First-principles data

formula, symmetry, case, method, remark, result, measured
GeSi3, P3m1, +1.2% (0001) biaxial strain, PBE0@PBE, -, calculated bandgap energy 1.40 eV, -
AgGeF6, P-1, -, SevenNet-l3i5 (machine-learned potential), -, lowest zone-center optical phonon frequency (negative if imaginary) 82.82 cm-1, -
TaSnTe4 (tantalum tin telluride), P2/m, -, PBE+D3(BJ), -, formation energy -0.21 eV atom⁻¹, -
β-GaAlO3, -, +1.2% (010) biaxial strain, DFT-PBE, -, lattice constant a 12.31 Å; b-axis length 2.976 Å; cell parameter along the c axis 5.855 Å; mass per unit volume 4.624 g cm⁻³; average nearest-neighbor distance 1.878 Å; minimum first-shell distance around Al 1.891 Å, -
zinc blende CdTe, -, +0.75% (001) biaxial strain, Stillinger-Weber (force field), -, V/N 34.7 A^3/atom, unstrained CdTe (F-43m): volume = 34.01 Å³/atom (diffraction)
Li2TaNbO6 (lithium tantalum niobium oxide), P4/m, -, DFT-PBEsol, -, B0 155 GPa, -
In2Ga2P3Sb, Pm, with the lattice vectors of In2Ga2As3Sb, DFT-PBE, -, average nearest-neighbor distance 2.565 Å; mean bond length between the P site and its 4 nearest neighbours 2.590 Å, -
tetragonal BaTiO3, P4mm, -3% (100) biaxial strain, B3LYP, -, calculated Eg^dir 3.701 eV, "unstrained BaTiO3 (tetragonal, P4mm): smallest direct gap = 3.05 eV (single crystal, 298 K, from k^2 extrapolation, optical absorption edge)"
La2TiBiO6 (lanthanum titanium bismuth oxide), R3, -, DFT-PBE, -, largest atomic spin magnetic moment 0.750 μ_B, -
BAl2As2Sb, Imm2, -, vdW-DF-cx, -, calculated bandgap energy 0.82 eV, -
VSSe, -, sheet, DFT (LDA), -, D(E) averaged from about 0.2 eV below to about 0.2 eV above EF 0.770 states/eV per atom; largest atomic spin magnetic moment 0.001 μ_B, -
MoRu11 intermetallic, R32, +1% uniaxial deformation along [1-100], vdW-DF, -, D(E) averaged from about 0.4 eV below to about 0.4 eV above EF 0.926 states/eV per atom, -
Bi, C2/m, -, WC, doubtful, mean carrier speed at the Fermi energy 11.68 10⁵ m/s, -
PtMgPb intermetallic, Imma, -, DFT-PBE, -, D(E) averaged from about 0.2 eV below to about 0.2 eV above EF 0.340 states/eV per atom, -
InAl4GaN6, P3m1, +1% biaxial strain in the (10-10) plane, PET-OMAD-S (machine-learned potential), -, V/N 11.6 A^3/atom, -
Fe3GaB, Pm-3m, no spin, SCAN, doubtful, D(E) averaged from about 0.4 eV below to about 0.4 eV above EF 1.344 states/eV per atom, -
WMoTe4, Pmn21, "+1% biaxial strain in the (001) plane, other dimensions held", PBE+D3(BJ), -, average nearest-neighbor distance 2.744 Å; minimum first-shell distance around Mo 2.715 Å; longest Mo bond length in the first coordination shell 2.882 Å, -
zinc blende GaSb, -, -, DFT-PBE, -, V/N 30.4 A^3/atom, -
In2Ga2P3As, R3m, +3% biaxial strain in the (0001) plane, GFN1-xTB (tight binding), -, "E_strained − E_unstrained 16.00 meV/atom; average in-plane normal stress (+ tensile, − compressive) 3.378 GPa", -
Nb2Mo2CN3, P2/m, +2% uniaxial deformation along [010], DFT-r2SCAN, -, D(E) averaged from about 0.2 eV below to about 0.2 eV above EF 0.250 states/eV per atom, -
ZnHgSeTe, Pmm2, -, Stillinger-Weber (force field), -, V/N 28.0 A^3/atom, -
edgarbaileyite (Hg6Si2O7), -, -1% uniaxial deformation along [010], DFT-PBEsol, -, average electron effective mass 0.43 m_0, -
berlinite (AlPO4), P3121, -2.4% biaxial strain in the (11-20) plane, DFT-r2SCAN, -, lattice constant a 4.875 Å; cell parameter along the c axis 10.70 Å; mass per unit volume 2.711 g cm⁻³; minimum first-shell distance around Al 1.731 Å; longest Al bond length in the first coordination shell 1.742 Å, "unstrained AlPO4 (berlinite, P3121): density = 2.62 g/cm³ (calculated from X-ray cell); unstrained AlPO4 (hexagonal, P3121): a = 4.94, c = 10.96 Å"
CdSe, Fm-3m, -, DFT-PBE, -, mean carrier speed at the Fermi energy 4.124 10⁵ m/s; Voigt–Reuss–Hill shear modulus 27.39 GPa; aggregate Young's modulus Y (VRH) 71.46 GPa; elastic stiffness coefficient c11 102.8 GPa; elastic stiffness coefficient c12 40.08 GPa; elastic stiffness coefficient c44 25.01 GPa, "CdSe (P63mc): shear modulus = 15.3 GPa, Young's modulus = 50 GPa"